Simulation summary

When a neutral Cd vacancy (site 2 of 3) in Cd5Zn3S7Te (Cm) (32-atom cell) is calculated with DFT (PBEsol) (remark: doubtful), the total magnetization of the cell is 0.295 μ_B and the maximum local spin moment is 0.096 μ_B. When trigonal potassium rhodium telluride (KRhTe₂) (P3̄m1) is calculated with DFT (r2SCAN), the formation energy from the elements is -0.75 eV per atom. When a neutral Ca-on-Bi antisite in Ca5Bi3 (P63/mcm) (32-atom cell, Ca-rich) is calculated with DFT (r2SCAN), the formation energy E_f is 1.39 eV. We ran DFT (r2SCAN) on the (001) face of tetragonal molybdenum iridium nickel germanide (Mo₂IrNiGe₂) (P4̄m2) (18.9 Å thick film) and found that its WF is 4.13 eV. When Sn_{Bi} in cubic francium silver bismuth iodide (Fr₂AgBiI₆) (Fm3̄m) (1 in every 4 substituted) is calculated with MS-B86bl, the computed E_LUMO − E_HOMO is 0.000 eV. When SnBiSbTe4 (P2/m) is calculated with rev-vdW-DF2 (remark: doubtful: it includes the strain energy of another functional's geometry), the formation energy from the elements is -0.21 eV per atom. When Mn_{Cd} in chalcopyrite cadmium silicon arsenide (I4̄2d) (1 in every 8 substituted) is calculated with DD-r2SCANH, the computed largest gap near E_F is 1.503 eV, the computed E_LUMO − E_HOMO is 1.503 eV, the total magnetization of the cell is 5 μ_B and the maximum local spin moment is 4.453 μ_B. In experiments on undoped CdSiAs2 (I-42d), the band gap is 1.6 eV. When neutral Va_{Ta} (site 1 of 3) in triclinic tantalum niobium carbide (Ta₃NbC) (P1̄) (calculated in a cell of 30 atoms) is calculated with r2SCAN+SOC, the near-Fermi-level density of states (DOS, window half-width ≈ 0.4 eV) is 0.640 states/eV per atom. We ran DFT (r2SCAN) on neutral Pb_{Sn} in triclinic lead tin sulfide (Pb₃SnS₄) (P1̄) (32-atom cell, μ_i = μ_i(pure element)) and found that its formation energy E_f is -0.59 eV. We ran SCAN+rVV10 on cubic Hf-Fe-Al compound HfFe₄Al (F4̄3m) and found that its near-Fermi-level density of states (DOS, window half-width ≈ 0.4 eV) is 0.654 states/eV per atom, its DOS spin polarization near E_F is -5.87 % and its maximum local spin moment is 1.960 μ_B. When neutral Va_{Sc} (14-fold site) in tetragonal yttrium scandium oxide (Y₂Sc₂O) (P4/mmm) (30-atom cell, μ_i = μ_i(pure element)) is calculated with MACE-MPA-0 (machine-learned potential) (remark: doubtful: it relaxed to a cell whose proportions differ from the given one's by over 8%), the formation energy E_f is 2.09 eV. When UPdSn (P63/mmc) is calculated with DFT (PBEsol), the formation energy from the elements is -0.38 eV per atom. When WMo3S2Te6 (Cm) is calculated with r2SCAN+rVV10, the cell length a is 28.52 Å, the lattice parameter b is 3.440 Å and the c-axis lattice parameter is 5.952 Å. When Eu_{La} in monoclinic lanthanum yttrium lutetium oxide (La₂YLuO₆) (P2₁/c) (1 in every 8 substituted) is calculated with DFT (PBEsol), the total magnetization of the cell is 6 μ_B and the maximum local spin moment is 6.067 μ_B. We ran DFT (PBEsol) on a (100) film of Rh2InSn (about 9 Å thick ({110} on the underlying cubic axes), with Ga for the outermost In) and found that its WF is 4.71 eV. We ran r2SCAN+SOC on the (100) face of monoclinic Pd-Ag-Zn compound Pd₈AgZn₂ (C2/m) (6.5 Å thick film) and found that its computed energy gap is 0.00 eV. When neutral Se_{S} (site 4 of 5) in monoclinic Cd₅ZnS₅Se (Cm) (36-atom cell, μ_i = μ_i(pure element)) is calculated with PBEsol+D3(BJ) (remark: doubtful: it includes the strain energy of another functional's geometry), the formation energy E_f is 0.37 eV. We ran HSEsol on the (001) surface of Ni3Al (Pmmn) (8.6 Å film) and found that its WF is 4.89 eV. When Ru_{Ir} in tetragonal Mg-Zr-Ir compound Mg₃ZrIr₄ (P4/mmm) (1 in every 16 substituted) is calculated with r2SCAN+SOC (remark: doubtful: it includes the strain energy of another functional's geometry), the energy of substitution is 1.08 eV. When the (110) face of monoclinic gold tin antimonide (Au₃Sn₂Sb₂) (C2/m) (12.1 Å thick film) is calculated with vdW-DF3-opt1, the WF is 4.66 eV. When ilmenite-type zinc metagermanate is calculated with rev-vdW-DF2, the computed largest gap near E_F is 2.467 eV and the computed E_LUMO − E_HOMO is 2.467 eV. We ran optB86b-vdW on the (10-10) surface of LaIrSn (P-62m) (19.3 Å film) and found that its WF is 3.05 eV. We ran hybrid DFT (HSE06) on the (010) face of orthorhombic hafnium phosphide (Hf₃P) (Cmcm) (15.4 Å thick film) and found that its computed energy gap is 0.00 eV. We ran HISS on the (112̄0) face of rhombohedral scandium bismuth sulfide (Sc₂BiS) (R3̄m) (3.8 Å thick film) and found that its WF is 3.59 eV. We ran hybrid DFT (HSE06) on InAl5N4P2 (Cm) and found that its near-Fermi-level density of states (DOS, window half-width ≈ 0.4 eV) is 0.027 states/eV per atom. When the (101̄0) face of rhombohedral Sc-Pt-Cu-Ga compound Sc₄PtCu₂Ga (R3̄m) (5.3 Å thick film) is calculated with hybrid DFT (HSE06), the near-Fermi-level density of states (DOS, window half-width ≈ 0.2 eV) is 0.579 states/eV per atom. When a neutral Ge-on-As antisite in Cs2GeAs2 (Ibam) (30-atom cell) is calculated with hybrid DFT (HSE06), the computed largest gap near E_F is 0.940 eV, the computed E_LUMO − E_HOMO is 0.940 eV, the total magnetization of the cell is 1 μ_B and the maximum local spin moment is 0.295 μ_B. When monoclinic zirconium tantalum carbide (Zr₄Ta₂C₅) (C2/m) is calculated with r2SCAN+D3(BJ)-ATM, the near-Fermi-level density of states (DOS, window half-width ≈ 0.4 eV) is 0.273 states/eV per atom. When the (001) face of cubic molybdenum zinc nitride (Mo₃Zn₂N) (P4₁32) (5.0 Å thick film) is calculated with SevenNet-0+D3(BJ) (machine-learned potential), the surface energy σ is 2.82 J/m². When tetragonal SRO (SrRuO₃) (I4/mcm) is calculated with DFT (PBEsol), the near-Fermi-level density of states (DOS, window half-width ≈ 0.4 eV) is 0.558 states/eV per atom, the DOS spin polarization near E_F is -16.37 % and the maximum local spin moment is 0.970 μ_B. In the lab, SrRuO3 (Pnma) shows an ordered moment of 1.4 μB (for Ru, neutron powder diffraction). We ran hybrid DFT (HSE06) on trigonal chromium titanium molybdenum nitride (CrTi₂MoN₄) (P3m1) (remark: doubtful: the average over energy may be far from the value at the Fermi level itself, and can even change the other way) and found that its near-Fermi-level density of states (DOS, window half-width ≈ 0.2 eV) is 0.424 states/eV per atom. We ran DFT (PBEsol) on B_{C} in monoclinic Hf₂Nb₂CN₂ (C2) (1 in every 5 substituted) (remark: doubtful: it relaxed to a cell whose proportions differ from the given one's by over 8%) and found that its near-Fermi-level density of states (DOS, window half-width ≈ 0.4 eV) is 0.441 states/eV per atom.